- In3MgSr (I-4m2): DFT-PBEsol DOS near EF (about ±0.2 eV) 0.266 states/eV per atom, direction-averaged Drude plasma frequency 4.240 eV, in-plane Drude plasma frequency 4.700 eV, ωp ∥ c 3.123 eV, mean ρ0 × λ over crystal directions 23.94 10⁻¹⁶ Ω m², ρλ perpendicular to the c-axis 19.86 10⁻¹⁶ Ω m²
- Cl3F (Cmc21), external pressure of 4 GPa: PET-OMAD-S+D3(BJ) (machine-learned potential) (remark: without LO-TO splitting) highest optical phonon frequency at Γ 477 1/cm
- Mg2AgGaSe4 (I-42m), +2.25% shear strain between [100] and [001]: SevenNet-0+D3(BJ) (machine-learned potential) E_strained − E_unstrained 0.809 meV per atom, σ_shear 0.455 GPa
- BrFILa (R3m): rVV10 hole effective mass mh* harmonically averaged over directions 0.835 mₑ, arithmetic mean of the Voigt and Reuss shear moduli 14.38 GPa, E_Hill 37.21 GPa, C11 82.73 GPa, C12 36.75 GPa
- CuRhZr4 (Cmmm): r2SCAN+rVV10 DOS near EF (about ±0.2 eV) 0.524 states/eV per atom
- ordered Sc0.5Al0.5N (R-3m), external pressure of 5 GPa: PET-OMAD-S (machine-learned potential) lowest ω_opt(Γ) (< 0 if imaginary) 225.5 1/cm, lattice thermal conductivity at 300 K, averaged over x, y and z 28.26 W/m-K, in-plane (⊥ c) lattice thermal conductivity at 300 K 29.00 W/m-K, c-axis lattice thermal conductivity at 300 K 26.78 W/m-K, isotropic average of the lattice thermal conductivity tensor at 300 K in the absence of isotopic disorder 28.26 W/m-K
- Au2InSb (R-3m): MS0 calculated band gap 0.0 eV
- Co3Al2B2 (Cmmm): PBEsol+DMFT calculated band gap 0.0 eV
- Cr2La2O3S2 (I4/mmm): LAK (remark: not the ground state) calculated band gap 0.0 eV
- LaSb2O4Cl (P4/mmm), on the lattice of LuSb2O4Cl: DFT-r2SCAN calculated band gap 1.0 eV
- greenockite (CdS), uniaxial strain ε = -2.25% along [1-100]: OFR2 mean atomic volume 25 A^3/atom; vs observed: unstrained CdS (P63mc): volume = 25.12 Å³/atom (diffraction)
- ordered In0.6Al0.4P (I-4m2): PET-OMat-S (machine-learned potential) mean atomic volume 24 A^3/atom
- Rh4CuAl5 (P-6m2): MACE-MPA-0 (machine-learned potential) (remark: without LO-TO splitting) highest optical phonon frequency at Γ 292 1/cm
- AlB6Hf2 (P6/mmm): MS2 E_form -0.6 eV atom⁻¹
- Ca6Se8Zr (Fm-3m), (111) biaxial strain, ε = +1.2%: DFT-r2SCAN cell parameter a 11.84 Å, theoretical density 3.857 g/cc, average nearest-neighbor distance 2.855 Å, minimum first-shell distance around Zr 2.739 Å, longest Zr bond length in the first coordination shell 2.739 Å, lattice strain perpendicular to the (111) planes -0.849 %
- ordered Mg0.25Cd0.25Zn0.5Te0.5Se0.5 (C2): DFT-PBEsol mean atomic volume 28 A^3/atom
- Ir2PdTi3 (P4/mmm): SevenNet-0 (machine-learned potential) incompressibility 183 GPa
- AlAsGa2N2 (P3m1): MACE-MPA-0 (machine-learned potential) incompressibility 108 GPa
- Ag5CuHf6 (Cmm2): DFT-PBEsol polycrystalline longitudinal sound velocity 4.099 km s⁻¹, transverse acoustic velocity vT in polycrystalline form 2.158 km s⁻¹, ΘD (elastic) 271.9 K
- Ca2MgO3 (Immm), external pressure of 4.5 GPa: DFT-PBEsol mean atomic volume 12 A^3/atom
- C2N3Nb2W3 (P-6m2): PBEsol+DMFT largest persistent d-electron local moment in the paramagnet 0.051 μ_B, maximum instantaneous local moment of a d shell 1.614 μ_B, ratio of the quasiparticle effective mass to the band mass 1.024
- Mo2RhNi (P4/mmm): PET-OMat-S (machine-learned potential) (remark: without LO-TO splitting) highest optical phonon frequency at Γ 213 1/cm
- AuRbS (Cmcm): DFT (LDA) mean atomic volume 27 A^3/atom; vs observed: volume = 29.63 Å³/atom (diffraction)
- ordered SnSe0.5Te0.5 (Pmmn): PET-OMAD-S (machine-learned potential) mean atomic volume 29 A^3/atom
- Ga2Ir2La (I4/mmm): DFT-HSE06 incompressibility 126 GPa
- InNiSn (F-43m): DFT-PBEsol ΘD (elastic) 283.1 K
- LiCu3TiS4 (P-43m): PET-MAD-S 1.6 (machine-learned potential) mean atomic volume 18 A^3/atom
- CaInZn (C2/m): N12 E_form -0.3 eV atom⁻¹
- CsCl-type LiPd (Pm-3m): DFT-r2SCAN DOS near EF (about ±0.2 eV) 0.303 states/eV per atom, ⟨vF⟩ 8.408 10⁵ m/s
- CrFeV4 (P4/mmm): PET-OMat-S (machine-learned potential) mean atomic volume 12 A^3/atom
- Al2GaLuN4 (Pmm2): DFT-r2SCAN mean atomic volume 12 A^3/atom
- ordered Mg0.5Zn0.5Se0.25Te0.75 (Cm): PET-MAD-S 1.6 (machine-learned potential) mean atomic volume 29 A^3/atom